Computed values

Rb3K2I5 (C2/m, no. 12) by r²SCAN → theoretical density 2.97 g/cm³, decomposition energy ΔE_d (compound minus competing phases) 45 meV per atom, atomization energy per atom 2.70 eV/atom
RbCdGeAs2 (P-1) by r2SCAN+rVV10 → heat of formation -0.40 eV/atom
Pd2IBrCl2 (P1) by r2SCAN+rVV10 → computed energy band gap 0.48 eV
NiSeO4 (Cmcm, no. 63) by PBE+U → maximum magnetic moment on an individual atom 1.73 μ_B, magnetization 0.00 T, ferromagnetic stabilization energy relative to the lowest competing magnetic order -11 meV per magnetic atom
K3Cr(O2)4 (I-42m, no. 121) by r²SCAN → volume 14.1 A^3/atom [measured: volume 14.14 Å³/atom (173 K, diffraction)]
Sr3Co3Te2O12 (R3) by r2SCAN+U → net magnetization 0.00 μB/atom
post-aragonite SrCO3 (Pmmn, no. 59) by HSE → net magnetization 0.00 μB/atom
Na3AuSe2 (R-3c, no. 167) by r²SCAN → bulk modulus 27 GPa
CaPr2S4 (I-42d, no. 122) by HSE (remark: 4f levels left out) → computed energy band gap 2.86 eV
Sc2Te (P4/nmm) by GGA-PBE → theoretical density 5.25 g/cm³, decomposition energy ΔE_d (compound minus competing phases) 40 meV per atom, atomization energy per atom 4.33 eV/atom, DOS at the Fermi level 0.83 per eV per atom
Mg2Ni3Si (R-3m, no. 166) by r²SCAN → theoretical density 5.41 g/cm³, decomposition energy ΔE_d (compound minus competing phases) -35 meV per atom, atomization energy per atom 4.12 eV/atom, DOS at the Fermi level 0.37 per eV per atom
Tl2TiO3 (P21/m, no. 11) by GGA-PBE → theoretical density 6.68 g/cm³, decomposition energy ΔE_d (compound minus competing phases) -69 meV per atom, atomization energy per atom 5.02 eV/atom
ScSn2NbO6 (Imm2, no. 44) by GGA-PBEsol → heat of formation -2.34 eV/atom
Th6O3N3Te8 (Amm2, no. 38) by r2SCAN+rVV10 → theoretical density 8.84 g/cm³, decomposition energy ΔE_d (compound minus competing phases) 64 meV per atom, atomization energy per atom 6.10 eV/atom, DOS at the Fermi level 0.30 per eV per atom
U3Bi2N2 (I4/mmm, no. 139) by r²SCAN → theoretical density 12.26 g/cm³, decomposition energy ΔE_d (compound minus competing phases) 50 meV per atom, atomization energy per atom 5.44 eV/atom, DOS at the Fermi level 0.89 per eV per atom
CsCaI3 (Pm-3m) by HSE → computed energy band gap 4.79 eV
LiRu3Si2 (I4/mmm, no. 139) by r²SCAN → theoretical density 8.37 g/cm³, decomposition energy ΔE_d (compound minus competing phases) -15 meV per atom, atomization energy per atom 5.47 eV/atom, DOS at the Fermi level 0.73 per eV per atom
spinel CdCr2S4 (Fd-3m) by GGA-PBE → volume 19.6 A^3/atom [measured: volume 19.05 Å³/atom (diffraction)]
KTiF4 (P21/m, no. 11) by r2SCAN+U → heat of formation -3.55 eV/atom
Mg2MnH7 (P-421m) by r²SCAN → net magnetization 0.00 μB/atom
LaSbO4 (P2/c) by r²SCAN → computed direct band gap 3.12 eV
Sc2GeF8 (C2/m) by HSE → computed energy band gap 5.52 eV
jacutingaite-type HgPd2Se3 by r2SCAN+rVV10 → bulk modulus 67 GPa
Pb2MgF6 (P-3, no. 147) by G0W0 with spin-orbit coupling → computed energy band gap 6.98 eV